crystal & space group & system & method & remark & calculated band gap [eV] & lab value \\
\hline
half-Heusler MgPdSb & - & - & DFT-HSE06 & - & 0.00 & - \\
SnZrF6 & #148 & - & GW (G0W0 from r²SCAN) & - & 7.40 & - \\
HfZr3STe7 & #156 & - & HISS+SOC & - & 0.00 & - \\
hcp Zn & P63/mmc & started as hcp & optB88-vdW & - & 0.00 & band gap 0 eV (a metal, no gap) \\
AlSiS & #166 & +0.75% (0001) biaxial strain & HLE17 & - & 2.04 & - \\
ZnS & P3m1 & +3.6% shear strain between [0001] and [1-100] & LC-ωPBE & - & 8.33 & unstrained ZnS (sphalerite, F-43m): band gap 3.54 eV (298 K) \\
ZrVRu2 & #225 & - & HISS & - & 0.00 & - \\
stannite Cu2CdSiTe4 & #121 & +2% (110) biaxial strain & evGW@r²SCAN & - & 0.71 & - \\
Cs5Rb3Te4 & #6 & - & DFT-HSE06 & - & 2.53 & - \\
MgAcGeBr & #166 & at 1.5 GPa & DFT (LDA) & - & 0.77 & - \\
YPtNi & #74 & - & DFT-HSE06 & - & 0.00 & - \\
AlZrIn6 & #123 & - & DFT-r2SCAN & - & 0.00 & - \\
Co2Ni2Ga3Hg & #69 & - & PBEsol+SOC & - & 0.00 & - \\
Mg2AsN3 & #36 & - & DFT-PBEsol & - & 2.61 & - \\
MgRh5 & #189 & in the unit cell of MgCu5 & HSEsol & - & 0.00 & - \\
pyrite-type SiO2 & #205 & - & DFT-PBEsol & - & 4.35 & SiO2 (amorphous, fused silica): band gap 8.9 eV \\
Ba2CrO4 & #139 & in the unit cell of Ba2MoO4 & AM05 & - & 0.00 & - \\
Si6GeCSn4 & #5 & +2.4% (001) biaxial strain & HISS & doubtful & 0.32 & - \\
scheelite SrWO4 & - & - & DD-r²SCANH+SOC & - & 7.55 & - \\
La2Ga2AlAs5 & #119 & in the unit cell of In2Ga2AlAs5 & HISS & - & 0.84 & - \\
Mg2ZnO3 & #139 & uniaxial strain ∥ [001]: +0.8% & DFT-PBEsol & - & 2.31 & - \\
Mg2ZnGa5 & #65 & - & DFT-HSE06 & - & 0.00 & - \\
Sr2AgAuO4 & #12 & -0.5% (100) biaxial strain & DD-RSH-CAM & - & 2.16 & - \\
In2TeS5 & P1 & - & GW (G0W0 from HSE06) & - & 3.22 & - \\
CsTlCu2Br3Cl & #1 & - & DD-RSH-CAM+SOC & - & 5.03 & - \\
LuScGa4S8 & #12 & - & TM & - & 0.00 & - \\
Be2Si2PSb3 & #5 & - & rVV10 & - & 0.58 & - \\
BaSrW2O8 & #82 & - & PBE0 & - & 6.78 & - \\
Zn3Se2Te & Imm2 & +3% biaxial strain in the (001) plane, other dimensions held & LC-ωPBE & - & 6.35 & - \\
YHBrI & #186 & - & GW (G0W0 from HSE06) & - & 5.18 & - \\
Ba2HFCl2 & #115 & in the unit cell of Sr2HFCl2 & DFT-HSE06 & - & 4.74 & - \\
Li2MnSnSe4 & #82 & +1.5% (001) biaxial strain & DFT-PBEsol & - & 1.10 & unstrained Li2MnSnSe4 (orthorhombic): band gap 2.03 eV \\